{"compound": "MoPt4V", "space_group": "Pmmm, No. 47", "method": "HSE06", "calculated electronic band gap [eV]": 0.0}
{"compound": "AlFeMn2", "space_group": "P4/mmm, No. 123", "method": "PBEsol", "magnetic moment [μ_B/atom]": 1.3}
{"compound": "ordered Zr0.5Ti0.5AgSi2", "space_group": "P4mm, No. 99", "method": "PET-OMAD-S (machine-learned potential)", "V/N [Å³ per atom]": 16}
{"compound": "Sr2CdSi", "space_group": "Amm2", "system": "on the lattice of Sr2InSi", "method": "r2SCAN", "remark": "doubtful", "electron-phonon coupling parameter": 0.346, "electron mean free path (EMFP) at 300 K [nm]": 3.521}
{"compound": "AgGaV", "space_group": "P4/nmm, No. 129", "method": "r2SCAN", "a [Å]": 3.120, "lattice parameter c [Å]": 9.335, "crystallographic density Dx [g cm⁻³]": 8.354, "mean nearest-neighbor separation [Å]": 2.628}
{"compound": "B2CaRh2", "space_group": "Fddd, No. 70", "method": "LAK", "DOS near EF (about ±0.2 eV) [states/eV per atom]": 0.171}
{"compound": "Al2PTi6", "space_group": "P-62m, No. 189", "method": "MS2", "remark": "doubtful: it includes the strain energy of another functional's geometry", "ΔEf [eV atom⁻¹]": -0.6}
{"compound": "CrB-type GeY", "system": "ε_[100] = -1.2%, uniaxial", "method": "PBEsol", "DOS near EF (about ±0.2 eV) [states/eV per atom]": 0.510, "average Fermi velocity [10⁵ m/s]": 4.513, "strain energy [meV per atom]": 1.248, "uniaxial stress σ (positive in tension) [GPa]": -1.472}
{"compound": "Ti6CSb", "space_group": "R-3", "method": "vdW-DF-cx", "DOS near EF (about ±0.2 eV) [states/eV per atom]": 0.708}
{"compound": "La3Y2Si2O12", "space_group": "C2/m", "method": "r2SCAN", "crystallographic density Dx [g cm⁻³]": 5.476, "mean nearest-neighbor separation [Å]": 2.039, "a [Å]": 12.57, "lattice parameter b [Å]": 5.699, "lattice parameter c [Å]": 7.523, "conventional unit-cell parameter β [°]": 108.6}
{"compound": "ordered Al0.5In0.5F2", "space_group": "C2/c, No. 15", "method": "PET-MAD-S 1.6 (machine-learned potential)", "V/N [Å³ per atom]": 13}
{"compound": "TiRhSi", "space_group": "P63/mmc", "method": "PET-OMAD-S (machine-learned potential)", "incompressibility [GPa]": 187}
{"compound": "stannic sulfide", "space_group": "Pbca, No. 61", "method": "revM06", "calculated minimum direct band gap [eV]": 2.563, "observed": "SnS2 (P-3m1): smallest direct gap = 2.88 eV (optical measurement)"}
{"compound": "ordered Sc0.6Al0.4N", "space_group": "Immm, No. 71", "method": "HSE06", "calculated electronic band gap [eV]": 1.7}
{"compound": "Na2NiO4Zn", "space_group": "P2/m, No. 10", "system": "ε_[100] = +1.2%, uniaxial", "method": "vdW-DF-C09", "calculated electronic band gap [eV]": 0.0}
{"compound": "ordered Mg0.25Zn0.75Se0.75Te0.25", "space_group": "Amm2, No. 38", "method": "PBEsol", "average electron effective mass [m_e]": 0.12}
{"compound": "ordered In0.2Ga0.6Al0.2N", "space_group": "R3m, No. 160", "system": "biaxially strained by -0.8% in the (0001) plane", "method": "PBEsol", "V/N [Å³ per atom]": 12}
{"compound": "As2Ca2Sr", "space_group": "P-3m1, No. 164", "method": "PET-OMat-S (machine-learned potential)", "GH [GPa]": 20.62, "modulus of elasticity (Hill average) [GPa]": 51.96, "elastic constant C11 [GPa]": 67.48, "elastic constant C12 [GPa]": 28.78, "elastic constant C13 [GPa]": 24.93, "elastic constant C33 [GPa]": 42.50}
{"compound": "ordered CdS0.8Se0.2", "space_group": "R3m, No. 160", "system": "4 GPa", "method": "PET-OMat-S (machine-learned potential)", "frequency of the lowest Γ-point optical mode (negative values denote imaginary frequencies) [cm-1]": 23.49}
{"compound": "Ba2LaNbO6", "space_group": "I4/m, No. 87", "method": "HSE06", "calculated minimum direct band gap [eV]": 4.718}
{"compound": "Pd5Sn", "space_group": "C2/m, No. 12", "method": "HISS", "V/N [Å³ per atom]": 15}
{"compound": "AgPbS2SeY", "space_group": "Cmcm, No. 63", "system": "using the BaYAgS2Se cell parameters", "method": "CAM-B3LYP", "remark": "without LO-TO splitting", "maximum zone-center phonon frequency (no LO-TO splitting) [cm-1]": 278}
{"compound": "AlPdRhZn", "space_group": "P4mm, No. 99", "system": "ε_[110] = -1.5%, uniaxial", "method": "PBEsol", "V/N [Å³ per atom]": 13}
{"compound": "Au2BaTe2", "space_group": "P-3m1, No. 164", "method": "r²SCAN+D3(BJ)", "V/N [Å³ per atom]": 31}